{"formula": "ScNbSi", "sg": "Fmmm", "xc": "PBEsol", "density of states within about 0.2 eV of the Fermi level [states/eV per atom]": 0.602}
{"formula": "tetragonal intermetallic RuFeAl2", "sg": "P4/mmm", "case": "at 6 GPa", "xc": "PBE", "volume [Å³/atom]": 12.5}
{"formula": "tetragonal Sr2CuO2Br2", "sg": "I4/mmm", "case": "+2.25% uniaxial strain along [001]", "xc": "rev-vdW-DF2+U", "density of states within about 0.2 eV of the Fermi level [states/eV per atom]": 0.117}
{"formula": "zinc blende iron mononitride", "case": "-1.2% biaxial strain in the (001) plane", "xc": "PBE", "volume [Å³/atom]": 9.5, "lab value": "unstrained FeN (F-43m): volume 9.99 Å³/atom (diffraction)"}
{"formula": "tetragonal tungsten chromium oxide WCrO6", "sg": "P4/mmm", "case": "at 3 GPa", "xc": "LDA", "volume [Å³/atom]": 12.4}
{"formula": "orthorhombic antimony telluride (Sb2Te3)", "sg": "Pnma", "case": "+1% biaxial strain in the (100) plane", "xc": "LDA", "volume [Å³/atom]": 32.2, "lab value": "unstrained Sb2Te3 (R-3m): volume 31.24 Å³/atom (diffraction)"}
{"formula": "BiSbS3", "case": "sheet", "xc": "HSE06", "electron affinity [eV]": 5.01}
{"formula": "trigonal Si4Ge2CSn", "sg": "P3m1", "case": "P3m1 order with 27% unlike pairs", "xc": "PBE", "volume [Å³/atom]": 20.3}
{"formula": "monoclinic Hf2ZrGeO8", "sg": "P2", "xc": "PBE", "mean electron mass [m_e]": 1.05}
{"formula": "WMo3", "sg": "Pmma", "case": "+3.6% uniaxial strain along [001]", "xc": "PET-MAD-S 1.6 (machine-learned potential)", "energy relative to the unstrained cell [meV/atom]": 16.98, "uniaxial stress, positive in tension [GPa]": 9.500}
{"formula": "tetragonal yttrium gold silicide YAu2Si2", "sg": "I4/mmm", "xc": "PBEsol", "density of states within about 0.2 eV of the Fermi level [states/eV per atom]": 0.241}
{"formula": "tetragonal NaLaHfSnO6", "sg": "I-4", "case": "+1.6% uniaxial strain along [110], other dimensions held", "xc": "MS2", "mean electron mass [m_e]": 0.58}
{"formula": "FeB-type YPt", "sg": "Pnma", "case": "+2.4% uniaxial strain along [001], other dimensions held", "xc": "r2SCAN", "density of states within about 0.2 eV of the Fermi level [states/eV per atom]": 0.598, "energy relative to the unstrained cell [meV/atom]": 6.144, "uniaxial stress, positive in tension [GPa]": 3.627}
{"formula": "HfPtSe2Te2", "sg": "P2/m", "xc": "PBE+SOC", "remark": "doubtful", "density of states within about 0.2 eV of the Fermi level [states/eV per atom]": 0.323}
{"formula": "tetragonal strontium hafnium titanium oxide Sr3HfTi2O9", "sg": "P4/mmm", "case": "-1% biaxial strain in the (001) plane", "xc": "PBE", "volume [Å³/atom]": 12.8}
{"formula": "CsCl-type MnPd", "xc": "LDA (VWN)", "remark": "doubtful", "density of states within about 0.4 eV of the Fermi level [states/eV per atom]": 0.630}